First-principles data

1. fluorite-type strontium chloride: PBE volume 29.4 Å³ per atom [experimental value: volume = 28.23 Å³/atom (diffraction)]
2. TaNbC2 (space group P4/mmm): PBEsol volume 11.0 Å³ per atom